body-centered cubic K: calculated and measured properties

Poisson's ratio: measured: 0.35 (bcc) | calculated: DFT-PBE 0.347; DFT-r2SCAN 0.336; BLYP 0.336; BEEF-vdW 0.366; DFT (LDA) 0.352; PBE+D3 0.339; SevenNet-0 (machine-learned potential) 0.068; HSEsol 0.334; DFT-PBEsol 0.344; HSE06+D3 0.327; r2SCAN+D3 0.336; vdW-DF 0.324; DFT-HSE06 0.337; MACE-MPA-0 (machine-learned potential) 0.389
Debye temperature: measured: 99 K (average value); 91 K (compiled low-temperature limit) | calculated: PBE+D3(BJ) 102.2 K; DFT-HSE06 96.7 K; DFT (LDA) 93.5 K; r2SCAN+D3 93.1 K; PBE+D3 97 K; DFT-PBEsol 90.4 K; DFT-PBE 91.74 K; DFT-r2SCAN 91.1 K; optB86b-vdW 91.3 K; HSEsol 98.6 K; PET-OMat-S (machine-learned potential) 109.4 K; SevenNet-0 (machine-learned potential) 131.3 K; rVV10 86.5 K; revPBE+D3 100 K
C12: measured: 3.14 GPa (A2, single crystal, 298 K, adiabatic); 3.1 GPa (bcc, 298 K); 3.153 GPa (single crystal) | calculated: DFT-r2SCAN 3.2 GPa; r2SCAN+D3(BJ)+SOC 3.33 GPa; DFT-PBE 3.4 GPa; AM05 5.81 GPa; PBE+D3(BJ) 3.86 GPa; PET-OMat-S (machine-learned potential) 3.3 GPa; rVV10 4.1 GPa; PBE+D3 3.9 GPa; DFT-HSE06 3.3 GPa; vdW-DF3-opt2 3.7 GPa; vdW-DF-cx 3 GPa; r2SCAN+D3(BJ) 3.33 GPa; WC 3.21 GPa; DFT (LDA) 4.25 GPa